First-principles data

Crystal; Symmetry; Case; Functional; Remark; Result; lab value
SrCaF2; #166; -; LDA; -; bulk modulus 55 GPa; -
KGeSb; P63mc; -; PBEsol; -; formation energy -0.3 eV per atom; -
Al5P4As; #119; -2.4% uniaxial strain along [100]; WC; -; theoretical band gap 1.1 eV; -
SnGeSe4; C2; -; HSE06; doubtful: it includes the strain energy of another functional's geometry; energy of mixing from GeSe2 and SnSe2 in the I-42d structure -2.260 meV/atom; -
AlCoCaSi2; #119; -; PBEsol; without LO-TO splitting; highest zone-center phonon 438 cm⁻¹; -
Al3CuIrAg; #10; -; HSE06; -; density of states within about 0.2 eV of the Fermi level 0.296 states/eV per atom; -
AlGaN2; #129; -0.8% biaxial strain in the (001) plane; sX-LDA; -; theoretical smallest direct gap 3.408 eV; -
Ga3InP2Sb2; #115; -; LDA; -; formation energy -0.2 eV per atom; -
CuBa2O3; #71; -; r2SCAN; -; lowest optical phonon at the zone centre (negative if imaginary) 89.15 cm⁻¹; -
Pt5PdCo2; #139; +2.4% uniaxial strain along [001]; LDA (VWN); -; magnetic moment 0.7 μB per atom; -
In5GaN2P2As2; P1; -; PET-MAD-S 1.6 (machine-learned potential); -; "longitudinal speed of sound in a polycrystal 4.801 km/s; transverse speed of sound in a polycrystal 2.599 km/s; elastic Debye temperature 309.9 K"; -
D019 Ir3Mo; -; -; PBEsol; -; density of states within about 0.2 eV of the Fermi level 0.580 states/eV per atom; -
AgAuSn8; C222; -; PBEsol; doubtful: the cell and its end members may not have kept one structure; energy of mixing from AuSn4 and AgSn4 in the Ccce structure 0.349 meV/atom; -
HgCs2SiSe4; #82; -; PET-OMAD-S (machine-learned potential); -; volume 33 Å³ per atom; -
SnCsP; #160; -; LDA; -; formation energy -0.5 eV per atom; -
AlIn4As4Sb; #160; -; r2SCAN; -; volume 29 Å³ per atom; -
SnScTe; #129; -; r2SCAN-L; -; density of states within about 0.2 eV of the Fermi level 0.491 states/eV per atom; -
gold; -; +3% uniaxial strain along [001]; PBEsol; -; "resistivity times mean free path, ρλ (in the basal plane) 8.447 10⁻¹⁶ Ω m²; resistivity times mean free path, ρλ (along c) 8.277 10⁻¹⁶ Ω m²; uniaxial stress, positive in tension 1.549 GPa"; -
Ca2SSe; #123; +1.5% biaxial strain in the (001) plane; r2SCAN; -; "energy relative to the unstrained cell 4.353 meV/atom; mean in-plane stress, positive in tension 1.905 GPa"; -
B2Ga2Al3P7; #160; -; r2SCAN; -; volume 18 Å³ per atom; -
indium monotelluride; #187; -; MGGAC; -; theoretical smallest direct gap 1.608 eV; InTe (tetragonal TlSe-type, I4/mcm): band gap 0.4 eV (77 K, scanning tunnelling spectroscopy)
BiZnO2I; #107; -; r2SCAN; -; lowest optical phonon at the zone centre (negative if imaginary) 43.31 cm⁻¹; -
CsCaCO3F; P-6m2; -; r2SCAN; -; "lowest optical phonon at the zone centre (negative if imaginary) -99.16 cm⁻¹; mean electronic relative permittivity 2.528; long-wavelength refractive index (mean over directions) 1.590; birefringence (extraordinary less ordinary index) -0.107"; -
PbSr4Se5; #87; -; SOGGA11; -; hole mass (harmonic mean over directions) 0.446 m_e; -
AlMo2Ti3; #123; -; HSEsol; -; volume 16 Å³ per atom; -
Zr2CaTeO8; #65; -3% biaxial strain in the (001) plane; HSE06; -; "lattice constant a 6.541 Å; lattice constant b 6.669 Å; lattice constant c 6.727 Å; density 5.410 g/cm³; mean distance to the nearest neighbour 1.962 Å; shortest distance from Te to its first shell of neighbours 1.896 Å"; -
W4TiSc; #216; -; SevenNet-0 (machine-learned potential); -; "shear modulus (Hill average) 46.74 GPa; Young's modulus (Hill average) 130.2 GPa; elastic constant C11 258.6 GPa; elastic constant C12 174.2 GPa; elastic constant C44 50.04 GPa; Poisson's ratio (Hill average) 0.393"; -
Hf3P4; I-43d; -; PET-OMat-S (machine-learned potential); -; formation energy -1.0 eV per atom; -
AlNbTaTi; #216; -; r2SCAN; -; "density 8.478 g/cm³; mean distance to the nearest neighbour 2.810 Å; lattice constant a 6.489 Å; mean distance from the Nb site to its 8 nearest neighbours 2.810 Å"; -
CuNi2Y2; #71; -; PBEsol; -; "density 6.902 g/cm³; mean distance to the nearest neighbour 2.578 Å; lattice constant a 4.111 Å; lattice constant b 5.225 Å; lattice constant c 8.037 Å; mean distance from the Ni site to its 10 nearest neighbours 2.729 Å"; -
Sc4BiSb3; Cmmm; -; HSE06; without LO-TO splitting; highest zone-center phonon 249 cm⁻¹; -
TiFe3Si2; #164; -; r2SCAN; -; volume 11 Å³ per atom; -